crystal	space group	measured	method	computed direct band gap [eV]
strontium metatantalate (SrTa2O6)	Pnma, no. 62	band gap = 4.4 eV (orthorhombic)	r2SCAN+D4	3.85
Bi2Hg3S2Cl8	C2/m, no. 12	band gap = 3.26 eV (optical measurement)	DFT-r2SCAN	3.40
NaInTe2	I4/mcm, no. 140	-	HSE06+D3	1.52
CsGdZnTe3	Cmcm, no. 63	band gap = 2.12 eV (orthorhombic, approximate)	DFT-r2SCAN	1.75